Calculations on tetragonal SnGePb6 in P-42m (+0.75% biaxial strain in the (001) plane) with r2SCAN yield a cell parameter a of 6.777 angstrom, a unit cell dimension c of 6.750 angstrom, a D_calc of 7.684 g/cc, a mean nearest-neighbour distance of 2.868 angstrom, a shortest center-to-vertex distance in the Pb coordination polyhedron of 2.803 angstrom and a longest Pb bond length in the first coordination shell of 2.991 angstrom. Calculations on orthorhombic NbLiSO in Pmm2 (-0.8% uniaxial strain along [100]) with r2SCAN yield a DOS near EF (about ±0.2 eV) of 0.289 states/eV per atom and a mean magnitude of the group velocity on the Fermi surface of 2.953 10⁵ m/s. Calculations on Li2CaSiO4 in I-42m with GW (G0W0@PBE) yield a calculated bandgap energy of 7.94 eV. With GW (G0W0@PBE), we obtain for rhombohedral BiTlSeTe in R3m a calculated direct band gap of 0.473 eV. Calculations on Nb3Pt2Al7 in Fmmm with PET-OMat-S (machine-learned potential) yield an average volume per atom of 16.2 Å3/atom. Calculations on rutile TiO2 in P42/mnm with rigid-ion Morse (force field) (remark: without LO-TO splitting) yield a highest optical phonon frequency at Γ of 882 cm⁻¹. When TiO2 (P42/mnm) is measured, the highest zone-centre phonon is 828 cm⁻¹ (300 K, polarised Raman). Calculations on orthorhombic Al2Se2ClBr in Pmm2 (-1.2% biaxial strain in the (001) plane) with PBE0 yield a calculated direct band gap of 2.925 eV. Calculations on monoclinic GeSiO4 in P21 (-0.8% uniaxial strain along [001]) with PET-MAD-S 1.6 (machine-learned potential) yield an average volume per atom of 14.4 Å3/atom. Calculations on rhombohedral HgZn4S5 (mercury zinc sulfide) in R3m with PW91 yield a calculated bandgap energy of 0.92 eV. With PBEsol, we obtain for orthorhombic Ti2NF2Cl in Pmmm (-3% uniaxial strain along [010]) a longest F bond length in the first coordination shell of 1.911 angstrom and a mean transverse strain ε_trans of 0.342 %. Calculations on D022 GaMn3 in I4/mmm with SevenNet-l3i5 (machine-learned potential) yield an average volume per atom of 12.1 Å3/atom. With PBE, we obtain for tetragonal Ru2Ti2CN in I-4m2 (remark: doubtful: it includes the strain energy of another functional's geometry) a formation energy from the elements of -0.39 eV atom⁻¹.